Relaxed structures from a DFT study of Gd on C's site in C (Fd-3m)

They can include metastable forms and reference structures, such as a clean host or a free molecule. Learned potentials proposed many of the starting structures, and made any amorphous part.

A periodic cell (C127Gd, charge +2, net moment 3 μB), relaxed in HSE06 with forces of up to 0.10 eV/Å left:
128
Lattice="7.1195 -7.1195 0 7.1195 0 7.1195 0 -7.1195 7.1195" pbc="T T T"
C 4.863 -3.959 1.345
C 3.151 -2.25 1.339
C 6.423 -5.463 1.643
C 1.614 -0.687 1.58
C 3.992 -4.882 2.232
C 2.232 -3.123 2.228
C 7.586 -8.486 2.261
C 5.748 -6.638 2.28
C 6.69 -7.547 3.131
C 8.457 -5.775 3.134
C 3.117 -4 3.115
C 1.348 -2.249 3.144
C 4.899 -2.216 3.111
C 3.151 -0.444 3.145
C 4.864 -5.767 3.154
C 6.678 -3.953 3.161
C 7.565 -10.23 4.005
C 9.352 -8.452 4.017
C 5.791 -8.448 4.006
C 4.007 -6.673 4.008
C 7.572 -6.665 4.018
C 2.231 -4.887 3.993
C 5.784 -4.88 4.025
C 4.008 -3.11 4.005
C 6.678 -2.267 4.847
C 6.684 -9.336 4.897
C 4.905 -7.558 4.896
C 8.463 -7.559 4.902
C 3.148 -5.776 4.867
C 6.681 -5.777 4.903
C 10.243 -5.78 4.898
C 1.345 -3.972 4.867
C 4.899 -4.003 4.898
C 8.463 -4.002 4.897
C 3.117 -2.221 4.895
C 4.864 -0.451 4.854
C 7.582 -11.974 5.75
C 5.79 -10.226 5.784
C 9.351 -10.218 5.782
C 4.016 -8.451 5.782
C 11.111 -8.457 5.777
C 7.57 -8.446 5.787
C 2.266 -6.667 5.75
C 5.793 -6.67 5.787
C 9.35 -6.668 5.787
C 4.02 -4.888 5.783
C 7.572 -4.892 5.787
C 5.784 -3.131 5.775
C 1.597 -5.544 6.44
C 6.422 -0.752 6.359
C 6.688 -11.101 6.686
C 4.905 -9.336 6.676
C 8.463 -9.332 6.675
C 3.139 -7.557 6.677
C 6.683 -7.558 6.676
C 10.236 -7.561 6.673
C 4.908 -5.779 6.674
C 8.462 -5.781 6.675
C 12.014 -5.789 6.684
C 3.149 -3.971 6.671
C 6.681 -4.009 6.671
C 10.243 -4.003 6.675
C 4.864 -2.26 6.662
C 8.457 -2.24 6.67
C 12.866 -8.506 7.533
Gd 7.422 -13.803 7.579
C 9.387 -11.973 7.562
C 5.746 -11.95 7.593
C 4.007 -10.225 7.561
C 7.572 -10.215 7.568
C 11.126 -10.233 7.567
C 2.271 -8.487 7.567
C 5.793 -8.446 7.564
C 9.349 -8.446 7.565
C 4.021 -6.669 7.564
C 7.571 -6.669 7.564
C 11.121 -6.669 7.564
C 5.793 -4.893 7.564
C 9.35 -4.892 7.563
C 7.572 -3.123 7.56
C 12.014 -7.548 8.443
C 6.689 -2.237 8.441
C 8.457 -11.099 8.458
C 6.681 -9.33 8.457
C 10.243 -9.335 8.453
C 4.908 -7.559 8.454
C 8.462 -7.558 8.453
C 3.139 -5.782 8.451
C 6.683 -5.781 8.453
C 10.236 -5.778 8.456
C 4.905 -4.002 8.452
C 8.463 -4.007 8.454
C 11.136 -12.007 9.346
C 9.356 -10.222 9.347
C 12.91 -10.231 9.343
C 4.021 -8.451 9.346
C 7.572 -8.446 9.341
C 11.134 -8.448 9.343
C 5.793 -6.669 9.341
C 9.349 -6.67 9.341
C 7.57 -4.893 9.341
C 9.39 -13.791 9.381
C 7.561 -11.938 9.413
C 5.784 -10.208 9.353
C 10.245 -11.118 10.234
C 8.463 -9.336 10.231
C 12.026 -9.337 10.232
C 6.681 -7.562 10.225
C 10.243 -7.558 10.23
C 4.905 -5.781 10.231
C 8.463 -5.78 10.227
C 6.684 -4.002 10.231
C 11.127 -13.785 11.121
C 9.356 -12.006 11.13
C 12.91 -12.009 11.121
C 7.575 -10.229 11.124
C 11.134 -10.229 11.124
C 5.784 -8.458 11.103
C 9.356 -8.452 11.117
C 7.572 -6.673 11.11
C 12.026 -11.12 12.015
C 10.245 -9.34 12.013
C 8.457 -7.563 11.994
C 6.688 -5.791 11.997
C 12.867 -13.818 12.846
C 7.561 -8.519 12.833
C 11.134 -12.009 12.904
C 9.356 -10.236 12.9

A periodic cell (C127Gd, charge +2, net moment 1 μB), relaxed in DD-RSH-CAM with forces of up to 0.11 eV/Å left:
128
Lattice="7.1195 -7.1195 0 7.1195 0 7.1195 0 -7.1195 7.1195" pbc="T T T"
C 3.143 -2.243 1.333
C 4.857 -3.95 1.356
C 1.555 -0.624 1.503
C 6.437 -5.409 1.701
C 7.59 -8.474 2.246
C 3.987 -4.877 2.236
C 2.23 -3.117 2.224
C 5.75 -6.623 2.301
C 6.693 -7.544 3.132
C 8.466 -5.772 3.137
C 3.111 -3.997 3.118
C 1.346 -2.24 3.135
C 4.893 -2.212 3.11
C 3.14 -0.439 3.136
C 4.858 -5.757 3.163
C 6.67 -3.943 3.171
C 7.569 -10.229 4.004
C 5.795 -8.447 4.006
C 9.348 -8.449 4.011
C 4.007 -6.671 4.011
C 7.575 -6.662 4.019
C 2.229 -4.891 3.999
C 5.78 -4.876 4.034
C 4.003 -3.109 4.005
C 6.673 -2.273 4.841
C 6.689 -9.336 4.897
C 4.908 -7.558 4.896
C 8.464 -7.558 4.901
C 3.142 -5.782 4.873
C 6.682 -5.776 4.905
C 10.249 -5.783 4.899
C 1.345 -3.98 4.875
C 4.892 -4.004 4.902
C 8.469 -4.005 4.897
C 3.112 -2.221 4.893
C 4.862 -0.461 4.851
C 7.592 -11.986 5.762
C 5.795 -10.226 5.786
C 9.348 -10.222 5.785
C 4.02 -8.451 5.782
C 11.109 -8.46 5.774
C 7.572 -8.445 5.788
C 2.268 -6.67 5.755
C 5.793 -6.669 5.788
C 9.351 -6.668 5.787
C 4.013 -4.891 5.786
C 7.574 -4.893 5.787
C 5.781 -3.136 5.773
C 6.46 -0.798 6.32
C 1.549 -5.611 6.504
C 6.693 -11.101 6.69
C 4.908 -9.337 6.675
C 8.464 -9.332 6.676
C 3.139 -7.561 6.673
C 6.685 -7.558 6.676
C 10.236 -7.562 6.672
C 4.906 -5.781 6.675
C 8.464 -5.781 6.676
C 12.015 -5.794 6.692
C 3.142 -3.977 6.676
C 6.682 -4.011 6.671
C 10.25 -4.006 6.677
C 4.861 -2.265 6.655
C 8.471 -2.248 6.665
C 12.875 -8.522 7.52
Gd 7.247 -13.783 7.579
C 9.386 -11.98 7.561
C 5.75 -11.931 7.609
C 4.007 -10.223 7.562
C 7.576 -10.214 7.572
C 11.127 -10.234 7.565
C 2.271 -8.483 7.561
C 5.793 -8.445 7.564
C 9.352 -8.447 7.565
C 4.019 -6.67 7.563
C 7.573 -6.67 7.564
C 11.12 -6.669 7.565
C 5.793 -4.894 7.564
C 9.352 -4.892 7.563
C 7.577 -3.126 7.556
C 12.014 -7.543 8.44
C 6.694 -2.24 8.438
C 8.468 -11.095 8.461
C 6.682 -9.328 8.457
C 10.249 -9.334 8.451
C 4.906 -7.558 8.453
C 8.465 -7.558 8.453
C 3.137 -5.78 8.451
C 6.685 -5.782 8.452
C 10.236 -5.777 8.457
C 4.907 -4.003 8.452
C 8.465 -4.007 8.453
C 11.138 -12.009 9.344
C 9.363 -10.22 9.346
C 12.914 -10.233 9.341
C 4.014 -8.448 9.342
C 7.574 -8.446 9.341
C 11.141 -8.449 9.342
C 5.793 -6.67 9.34
C 9.352 -6.67 9.342
C 7.572 -4.894 9.34
C 9.383 -13.79 9.367
C 7.584 -11.921 9.43
C 5.78 -10.199 9.357
C 10.252 -11.118 10.234
C 8.47 -9.335 10.229
C 12.033 -9.337 10.231
C 6.683 -7.562 10.223
C 10.249 -7.557 10.228
C 4.908 -5.781 10.231
C 8.465 -5.781 10.227
C 6.689 -4.003 10.231
C 11.127 -13.788 11.118
C 9.362 -12.007 11.132
C 12.914 -12.012 11.121
C 7.583 -10.228 11.124
C 11.14 -10.23 11.123
C 5.782 -8.46 11.097
C 9.364 -8.454 11.113
C 7.577 -6.678 11.11
C 12.033 -11.122 12.016
C 10.253 -9.342 12.012
C 8.47 -7.568 11.988
C 6.695 -5.795 11.996
C 12.878 -13.833 12.833
C 7.591 -8.536 12.818
C 11.141 -12.011 12.905
C 9.364 -10.242 12.899

A periodic cell (C127Gd, net moment 1 μB), relaxed in DD-RSH-CAM with forces of up to 0.13 eV/Å left:
128
Lattice="7.1195 -7.1195 0 7.1195 0 7.1195 0 -7.1195 7.1195" pbc="T T T"
C 4.855 -3.959 1.339
C 3.141 -2.247 1.321
C 1.557 -0.608 1.491
C 6.41 -5.443 1.672
C 7.605 -8.476 2.243
C 3.984 -4.885 2.233
C 2.226 -3.119 2.221
C 5.735 -6.629 2.292
C 6.688 -7.55 3.121
C 8.462 -5.782 3.123
C 3.107 -4.003 3.114
C 1.332 -2.242 3.129
C 4.892 -2.219 3.107
C 3.14 -0.434 3.133
C 4.855 -5.778 3.158
C 6.681 -3.958 3.16
C 7.571 -10.235 4.002
C 5.792 -8.451 4.002
C 9.345 -8.453 4.006
C 4.002 -6.673 4.009
C 7.57 -6.668 4.01
C 2.226 -4.896 3.999
C 5.778 -4.885 4.025
C 4 -3.115 4.002
C 6.681 -2.273 4.845
C 4.855 -0.452 4.847
C 6.683 -9.344 4.893
C 4.903 -7.564 4.892
C 8.459 -7.563 4.895
C 3.14 -5.796 4.872
C 6.678 -5.782 4.9
C 10.241 -5.787 4.894
C 1.333 -3.988 4.875
C 4.892 -4.011 4.898
C 8.462 -4.007 4.894
C 3.107 -2.227 4.89
C 7.606 -11.993 5.762
C 5.792 -10.235 5.786
C 9.346 -10.23 5.783
C 4.016 -8.455 5.782
C 7.568 -8.453 5.784
C 11.103 -8.465 5.772
C 2.271 -6.659 5.754
C 5.79 -6.675 5.785
C 9.345 -6.674 5.783
C 4.011 -4.896 5.784
C 7.569 -4.897 5.784
C 5.778 -3.138 5.773
C 6.409 -0.788 6.333
C 1.559 -5.621 6.514
C 6.688 -11.115 6.687
C 4.903 -9.345 6.673
C 8.459 -9.341 6.673
C 3.134 -7.567 6.671
C 6.68 -7.564 6.673
C 10.23 -7.567 6.67
C 4.903 -5.786 6.673
C 8.459 -5.785 6.673
C 12.009 -5.796 6.684
C 3.141 -3.983 6.683
C 6.678 -4.013 6.669
C 10.241 -4.007 6.674
C 4.854 -2.271 6.666
C 8.462 -2.237 6.669
C 9.392 -11.983 7.547
C 12.854 -8.525 7.518
Gd 7.274 -13.792 7.56
C 5.734 -11.944 7.607
C 4.002 -10.229 7.565
C 7.57 -10.226 7.569
C 11.122 -10.24 7.559
C 2.272 -8.485 7.577
C 5.79 -8.452 7.562
C 9.345 -8.454 7.563
C 4.015 -6.675 7.562
C 7.568 -6.675 7.562
C 11.115 -6.675 7.562
C 5.79 -4.898 7.562
C 9.345 -4.896 7.562
C 7.57 -3.123 7.556
C 12.009 -7.554 8.441
C 6.688 -2.234 8.438
C 8.463 -11.112 8.455
C 6.678 -9.337 8.455
C 10.241 -9.343 8.45
C 4.903 -7.564 8.451
C 8.459 -7.564 8.452
C 3.134 -5.783 8.454
C 6.68 -5.785 8.452
C 10.23 -5.782 8.455
C 4.903 -4.005 8.451
C 8.459 -4.008 8.451
C 11.136 -12.014 9.342
C 9.353 -10.229 9.344
C 12.911 -10.234 9.338
C 4.01 -8.453 9.34
C 7.569 -8.453 9.341
C 11.13 -8.453 9.34
C 5.79 -6.675 9.34
C 9.345 -6.676 9.341
C 7.568 -4.897 9.34
C 9.39 -13.81 9.37
C 7.561 -11.941 9.414
C 5.778 -10.211 9.352
C 10.245 -11.124 10.232
C 8.463 -9.343 10.231
C 12.026 -9.342 10.229
C 6.678 -7.568 10.225
C 10.241 -7.563 10.231
C 4.903 -5.786 10.232
C 8.459 -5.786 10.229
C 6.683 -4.006 10.232
C 11.121 -13.797 11.115
C 9.352 -12.013 11.126
C 12.912 -12.018 11.123
C 7.569 -10.235 11.122
C 11.134 -10.235 11.122
C 5.778 -8.465 11.099
C 9.352 -8.456 11.118
C 7.57 -6.681 11.115
C 12.026 -11.128 12.015
C 10.245 -9.345 12.012
C 8.462 -7.567 12.001
C 6.689 -5.8 12.004
C 12.854 -13.84 12.832
C 7.561 -8.528 12.83
C 11.13 -12.016 12.904
C 9.353 -10.24 12.9

A periodic cell (C127Gd, charge -1), relaxed in DD-RSH-CAM with forces of up to 0.18 eV/Å left:
128
Lattice="7.1195 -7.1195 0 7.1195 0 7.1195 0 -7.1195 7.1195" pbc="T T T"
C 4.86 -3.968 1.327
C 3.147 -2.254 1.322
C 6.41 -5.502 1.616
C 1.589 -0.671 1.557
C 3.989 -4.889 2.229
C 2.227 -3.124 2.224
C 7.605 -8.492 2.26
C 5.733 -6.634 2.277
C 6.684 -7.555 3.119
C 8.453 -5.788 3.117
C 3.111 -4.006 3.111
C 6.683 -3.968 3.15
C 1.328 -2.251 3.138
C 4.897 -2.221 3.109
C 3.146 -0.435 3.14
C 4.86 -5.792 3.15
C 7.568 -10.234 4.002
C 5.788 -8.452 4.002
C 9.347 -8.456 4.011
C 4.003 -6.671 4.004
C 7.566 -6.672 4.008
C 2.228 -4.893 3.993
C 5.779 -4.89 4.018
C 4.003 -3.115 4.003
C 6.679 -9.345 4.892
C 4.899 -7.564 4.892
C 8.457 -7.564 4.896
C 3.148 -5.795 4.863
C 6.676 -5.783 4.897
C 10.237 -5.786 4.893
C 1.329 -3.978 4.866
C 4.897 -4.009 4.896
C 8.456 -4.006 4.893
C 6.683 -2.262 4.856
C 3.111 -2.224 4.893
C 4.86 -0.439 4.855
C 7.607 -11.976 5.744
C 2.274 -6.644 5.741
C 5.788 -10.236 5.786
C 9.347 -10.225 5.78
C 4.01 -8.454 5.784
C 7.565 -8.454 5.784
C 11.108 -8.46 5.776
C 5.787 -6.675 5.784
C 9.343 -6.675 5.784
C 4.015 -4.893 5.78
C 7.565 -4.896 5.784
C 5.779 -3.13 5.777
C 1.595 -5.555 6.444
C 6.41 -0.729 6.392
C 6.684 -11.118 6.682
C 4.899 -9.345 6.673
C 8.457 -9.341 6.672
C 3.128 -7.563 6.674
C 6.678 -7.565 6.672
C 10.23 -7.566 6.671
C 4.902 -5.785 6.672
C 8.456 -5.785 6.672
C 12.01 -5.794 6.682
C 3.148 -3.975 6.682
C 6.676 -4.01 6.671
C 10.237 -4.005 6.673
C 4.859 -2.263 6.679
C 8.453 -2.231 6.675
C 9.393 -11.973 7.533
C 12.853 -8.509 7.523
Gd 7.475 -13.79 7.557
C 5.734 -11.961 7.603
C 4.003 -10.233 7.567
C 7.566 -10.229 7.565
C 11.122 -10.236 7.558
C 2.272 -8.495 7.591
C 5.787 -8.453 7.562
C 9.343 -8.454 7.563
C 4.013 -6.675 7.562
C 7.565 -6.675 7.562
C 11.117 -6.675 7.563
C 5.787 -4.896 7.562
C 9.343 -4.896 7.562
C 7.565 -3.121 7.56
C 8.453 -11.119 8.449
C 12.011 -7.556 8.444
C 3.128 -5.787 8.45
C 6.683 -2.232 8.443
C 6.676 -9.34 8.454
C 10.237 -9.344 8.451
C 4.902 -7.565 8.452
C 8.456 -7.565 8.452
C 6.677 -5.785 8.452
C 10.23 -5.783 8.454
C 4.899 -4.005 8.451
C 8.457 -4.009 8.452
C 11.129 -12.015 9.341
C 5.779 -10.22 9.348
C 9.344 -10.233 9.342
C 12.908 -10.234 9.339
C 4.015 -8.457 9.344
C 7.565 -8.453 9.341
C 11.125 -8.453 9.34
C 5.787 -6.675 9.341
C 9.343 -6.675 9.341
C 7.565 -4.896 9.341
C 9.392 -13.824 9.382
C 7.535 -11.962 9.395
C 10.237 -11.125 10.231
C 8.456 -9.344 10.232
C 12.02 -9.342 10.229
C 6.676 -7.567 10.227
C 10.237 -7.564 10.232
C 4.899 -5.786 10.232
C 8.457 -5.785 10.229
C 6.679 -4.005 10.232
C 11.122 -13.798 11.12
C 9.344 -12.015 11.123
C 12.908 -12.018 11.123
C 7.56 -10.234 11.122
C 11.127 -10.235 11.122
C 5.779 -8.46 11.107
C 9.344 -8.454 11.121
C 7.566 -6.677 11.116
C 12.02 -11.127 12.015
C 10.237 -9.344 12.013
C 8.453 -7.561 12.007
C 6.685 -5.795 12.006
C 12.853 -13.836 12.848
C 7.535 -8.507 12.85
C 11.125 -12.017 12.904
C 9.344 -10.236 12.902

A periodic cell (C127Gd, charge +3, net moment 2 μB), relaxed in DD-RSH-CAM:
128
Lattice="7.1195 -7.1195 0 7.1195 0 7.1195 0 -7.1195 7.1195" pbc="T T T"
C 3.137 -2.248 1.338
C 4.852 -3.956 1.358
C 1.576 -0.648 1.532
C 6.453 -5.421 1.696
C 7.578 -8.478 2.245
C 3.982 -4.883 2.235
C 2.223 -3.123 2.223
C 5.751 -6.627 2.3
C 6.689 -7.548 3.135
C 8.46 -5.773 3.142
C 3.105 -4.002 3.115
C 1.342 -2.249 3.136
C 4.885 -2.219 3.106
C 3.136 -0.451 3.135
C 4.852 -5.759 3.161
C 6.661 -3.947 3.17
C 7.56 -10.235 4.002
C 5.788 -8.453 4.006
C 9.342 -8.455 4.011
C 4 -6.68 4.01
C 7.571 -6.666 4.021
C 2.223 -4.894 3.994
C 5.774 -4.882 4.033
C 3.997 -3.115 4.002
C 6.661 -2.283 4.835
C 4.853 -0.472 4.844
C 6.683 -9.341 4.896
C 4.902 -7.562 4.896
C 8.459 -7.563 4.901
C 3.136 -5.78 4.87
C 6.676 -5.781 4.905
C 10.245 -5.787 4.899
C 1.342 -3.981 4.869
C 4.885 -4.011 4.899
C 8.463 -4.009 4.896
C 3.105 -2.228 4.89
C 7.578 -11.991 5.759
C 5.788 -10.23 5.784
C 9.342 -10.226 5.782
C 4.014 -8.457 5.78
C 7.567 -8.45 5.787
C 11.102 -8.467 5.77
C 2.254 -6.686 5.759
C 5.788 -6.675 5.787
C 9.348 -6.673 5.786
C 4.008 -4.897 5.785
C 7.57 -4.898 5.786
C 5.774 -3.145 5.77
C 6.455 -0.809 6.31
C 1.576 -5.584 6.472
C 4.852 -2.274 6.646
C 6.689 -11.101 6.69
C 4.902 -9.341 6.674
C 8.46 -9.336 6.674
C 3.135 -7.565 6.672
C 6.68 -7.562 6.675
C 10.231 -7.568 6.669
C 4.902 -5.786 6.673
C 8.459 -5.787 6.674
C 12.013 -5.802 6.69
C 3.137 -3.982 6.667
C 6.676 -4.018 6.668
C 10.245 -4.012 6.675
C 8.461 -2.255 6.66
C 12.871 -8.532 7.515
Gd 7.214 -13.793 7.564
C 9.375 -11.991 7.573
C 5.751 -11.936 7.61
C 4 -10.227 7.558
C 7.572 -10.216 7.571
C 11.12 -10.242 7.566
C 2.256 -8.479 7.551
C 9.348 -8.451 7.564
C 5.788 -8.45 7.562
C 4.015 -6.675 7.562
C 7.568 -6.675 7.562
C 11.116 -6.675 7.562
C 5.788 -4.9 7.562
C 9.348 -4.899 7.56
C 7.572 -3.134 7.553
C 10.245 -9.338 8.45
C 12.013 -7.548 8.435
C 6.679 -5.787 8.45
C 4.902 -4.009 8.45
C 8.46 -4.014 8.45
C 6.689 -2.248 8.435
C 8.46 -11.095 8.464
C 6.676 -9.332 8.456
C 4.902 -7.564 8.451
C 8.459 -7.563 8.45
C 3.135 -5.785 8.452
C 10.231 -5.782 8.455
C 11.134 -12.012 9.344
C 9.36 -10.222 9.347
C 12.908 -10.239 9.34
C 4.008 -8.452 9.339
C 7.57 -8.451 9.339
C 11.139 -8.454 9.341
C 5.788 -6.675 9.337
C 9.347 -6.677 9.338
C 7.566 -4.899 9.338
C 9.374 -13.783 9.364
C 7.583 -11.922 9.434
C 5.774 -10.204 9.355
C 10.247 -11.122 10.234
C 8.463 -9.34 10.228
C 12.028 -9.343 10.23
C 6.676 -7.569 10.219
C 10.245 -7.562 10.225
C 4.902 -5.787 10.228
C 8.459 -5.787 10.223
C 6.682 -4.009 10.228
C 11.12 -13.79 11.114
C 9.36 -12.01 11.134
C 12.908 -12.016 11.118
C 7.579 -10.234 11.122
C 11.135 -10.235 11.122
C 5.774 -8.468 11.092
C 9.36 -8.459 11.11
C 7.571 -6.684 11.104
C 12.028 -11.127 12.014
C 10.247 -9.347 12.01
C 8.46 -7.577 11.983
C 6.689 -5.802 11.989
C 12.872 -13.842 12.825
C 7.583 -8.547 12.81
C 11.139 -12.016 12.903
C 9.36 -10.247 12.897

A periodic cell (C127Gd, charge +1, net moment 2 μB), relaxed in DD-RSH-CAM with forces of up to 0.25 eV/Å left:
128
Lattice="7.1195 -7.1195 0 7.1195 0 7.1195 0 -7.1195 7.1195" pbc="T T T"
C 4.86 -3.958 1.348
C 3.145 -2.247 1.335
C 1.579 -0.645 1.539
C 6.429 -5.448 1.666
C 3.989 -4.881 2.237
C 2.23 -3.12 2.228
C 7.591 -8.478 2.256
C 5.743 -6.627 2.293
C 6.689 -7.544 3.131
C 8.459 -5.775 3.136
C 3.112 -4 3.12
C 1.343 -2.243 3.141
C 4.895 -2.216 3.114
C 3.144 -0.437 3.143
C 4.86 -5.771 3.161
C 6.681 -3.951 3.167
C 7.568 -10.231 4.009
C 9.349 -8.45 4.017
C 5.792 -8.448 4.009
C 4.005 -6.669 4.013
C 7.572 -6.664 4.02
C 2.229 -4.891 4.001
C 5.781 -4.88 4.031
C 4.004 -3.111 4.008
C 6.681 -2.27 4.848
C 6.685 -9.338 4.9
C 4.904 -7.559 4.899
C 8.461 -7.559 4.904
C 3.143 -5.786 4.875
C 6.679 -5.777 4.907
C 10.244 -5.782 4.902
C 1.342 -3.98 4.878
C 4.895 -4.006 4.903
C 8.464 -4.003 4.9
C 3.112 -2.222 4.897
C 4.861 -0.451 4.856
C 7.592 -11.984 5.764
C 5.793 -10.229 5.79
C 9.349 -10.223 5.789
C 4.017 -8.452 5.786
C 11.108 -8.46 5.779
C 7.569 -8.447 5.791
C 2.267 -6.662 5.756
C 5.791 -6.67 5.791
C 9.348 -6.67 5.79
C 4.013 -4.891 5.788
C 7.571 -4.893 5.79
C 5.781 -3.134 5.778
C 6.428 -0.772 6.348
C 1.563 -5.592 6.493
C 6.689 -11.107 6.693
C 4.905 -9.339 6.679
C 8.462 -9.334 6.679
C 3.136 -7.559 6.678
C 6.682 -7.559 6.679
C 10.234 -7.563 6.676
C 4.905 -5.781 6.678
C 8.461 -5.781 6.679
C 12.016 -5.794 6.692
C 3.143 -3.977 6.683
C 6.679 -4.01 6.674
C 10.245 -4.005 6.68
C 4.859 -2.264 6.669
C 8.46 -2.24 6.672
C 12.861 -8.517 7.525
Gd 7.341 -13.799 7.582
C 9.388 -11.975 7.56
C 5.744 -11.944 7.609
C 4.005 -10.225 7.568
C 7.572 -10.218 7.574
C 11.124 -10.235 7.566
C 2.27 -8.485 7.572
C 5.792 -8.447 7.568
C 9.348 -8.448 7.569
C 4.017 -6.67 7.568
C 7.57 -6.67 7.568
C 11.119 -6.671 7.568
C 5.791 -4.894 7.568
C 9.349 -4.893 7.567
C 7.572 -3.123 7.561
C 12.015 -7.547 8.444
C 6.689 -2.235 8.442
C 8.461 -11.101 8.464
C 6.68 -9.331 8.461
C 10.244 -9.336 8.456
C 4.905 -7.56 8.457
C 8.461 -7.559 8.457
C 3.136 -5.78 8.456
C 6.682 -5.782 8.457
C 10.234 -5.778 8.46
C 4.904 -4.002 8.456
C 8.462 -4.007 8.457
C 11.136 -12.008 9.349
C 12.912 -10.231 9.345
C 4.015 -8.45 9.348
C 7.571 -8.448 9.346
C 11.135 -8.448 9.345
C 5.791 -6.67 9.345
C 9.348 -6.671 9.346
C 7.569 -4.894 9.345
C 9.388 -13.795 9.38
C 7.563 -11.932 9.424
C 5.781 -10.207 9.358
C 9.356 -10.222 9.35
C 10.246 -11.119 10.238
C 8.464 -9.338 10.236
C 12.028 -9.337 10.235
C 6.68 -7.564 10.229
C 10.245 -7.559 10.234
C 4.905 -5.782 10.236
C 8.462 -5.782 10.232
C 6.685 -4.003 10.236
C 11.124 -13.79 11.123
C 9.356 -12.008 11.135
C 12.912 -12.012 11.127
C 7.572 -10.23 11.127
C 11.135 -10.23 11.128
C 5.782 -8.461 11.105
C 9.356 -8.452 11.12
C 7.572 -6.677 11.116
C 12.028 -11.123 12.02
C 10.246 -9.341 12.017
C 8.46 -7.566 12
C 6.69 -5.795 12.005
C 12.864 -13.831 12.843
C 7.562 -8.527 12.83
C 11.136 -12.013 12.91
C 9.356 -10.238 12.905

A periodic cell (C127Gd, charge +2, net moment 3 μB), relaxed in DD-RSH-CAM with forces of up to 0.12 eV/Å left:
128
Lattice="7.1195 -7.1195 0 7.1195 0 7.1195 0 -7.1195 7.1195" pbc="T T T"
C 4.863 -3.959 1.345
C 3.152 -2.25 1.339
C 6.422 -5.462 1.645
C 1.615 -0.688 1.581
C 3.992 -4.882 2.232
C 2.233 -3.123 2.228
C 7.587 -8.487 2.261
C 5.747 -6.637 2.281
C 6.69 -7.547 3.131
C 8.457 -5.776 3.134
C 3.117 -4 3.115
C 1.348 -2.25 3.145
C 4.9 -2.216 3.111
C 3.151 -0.444 3.145
C 4.864 -5.767 3.154
C 6.679 -3.953 3.161
C 7.565 -10.23 4.005
C 9.352 -8.452 4.018
C 5.791 -8.448 4.006
C 4.007 -6.672 4.008
C 7.572 -6.665 4.018
C 2.231 -4.887 3.993
C 5.784 -4.88 4.025
C 4.008 -3.11 4.005
C 6.678 -2.267 4.847
C 6.684 -9.336 4.897
C 4.905 -7.557 4.896
C 8.463 -7.559 4.902
C 3.149 -5.776 4.867
C 6.681 -5.777 4.903
C 10.243 -5.781 4.898
C 1.346 -3.972 4.866
C 4.899 -4.003 4.898
C 8.463 -4.002 4.897
C 3.117 -2.221 4.895
C 4.864 -0.451 4.854
C 7.583 -11.974 5.75
C 5.79 -10.226 5.784
C 9.351 -10.218 5.782
C 4.016 -8.451 5.782
C 11.111 -8.457 5.777
C 7.57 -8.446 5.787
C 2.267 -6.667 5.75
C 5.793 -6.67 5.787
C 9.349 -6.668 5.787
C 4.02 -4.888 5.783
C 7.572 -4.892 5.787
C 5.784 -3.131 5.775
C 1.598 -5.542 6.439
C 6.421 -0.753 6.358
C 6.688 -11.101 6.686
C 4.905 -9.336 6.676
C 8.463 -9.332 6.675
C 3.14 -7.557 6.677
C 6.683 -7.558 6.676
C 10.236 -7.561 6.673
C 4.908 -5.779 6.674
C 8.462 -5.781 6.675
C 12.014 -5.789 6.685
C 3.149 -3.971 6.671
C 6.681 -4.009 6.671
C 10.243 -4.003 6.676
C 4.864 -2.26 6.662
C 8.457 -2.24 6.671
C 12.865 -8.507 7.532
Gd 7.422 -13.803 7.579
C 9.387 -11.973 7.562
C 5.746 -11.949 7.593
C 4.007 -10.226 7.561
C 7.572 -10.215 7.568
C 11.126 -10.233 7.566
C 2.272 -8.487 7.567
C 5.793 -8.446 7.564
C 9.349 -8.446 7.565
C 4.021 -6.669 7.564
C 7.571 -6.669 7.564
C 11.12 -6.669 7.564
C 5.793 -4.893 7.564
C 9.349 -4.892 7.563
C 7.572 -3.124 7.56
C 12.014 -7.548 8.443
C 6.69 -2.237 8.441
C 8.457 -11.098 8.458
C 6.681 -9.33 8.457
C 10.243 -9.335 8.452
C 4.909 -7.559 8.454
C 8.462 -7.558 8.453
C 3.14 -5.782 8.451
C 6.683 -5.781 8.453
C 10.236 -5.778 8.456
C 4.905 -4.002 8.452
C 8.463 -4.007 8.454
C 11.136 -12.007 9.346
C 9.355 -10.222 9.347
C 12.91 -10.231 9.343
C 4.022 -8.451 9.346
C 7.572 -8.446 9.341
C 11.134 -8.448 9.343
C 5.793 -6.669 9.341
C 9.349 -6.67 9.341
C 7.57 -4.893 9.341
C 9.39 -13.792 9.381
C 7.56 -11.938 9.413
C 5.784 -10.208 9.353
C 10.245 -11.118 10.234
C 8.463 -9.336 10.231
C 12.026 -9.337 10.232
C 6.681 -7.562 10.225
C 10.243 -7.558 10.23
C 4.905 -5.781 10.231
C 8.463 -5.78 10.227
C 6.684 -4.002 10.231
C 11.127 -13.785 11.121
C 9.355 -12.006 11.13
C 12.91 -12.009 11.121
C 7.574 -10.229 11.124
C 11.134 -10.229 11.124
C 5.784 -8.458 11.103
C 9.355 -8.452 11.117
C 7.571 -6.673 11.11
C 12.026 -11.12 12.015
C 10.245 -9.34 12.013
C 8.456 -7.563 11.994
C 6.689 -5.791 11.996
C 12.866 -13.818 12.846
C 7.56 -8.519 12.834
C 11.134 -12.009 12.904
C 9.355 -10.236 12.9
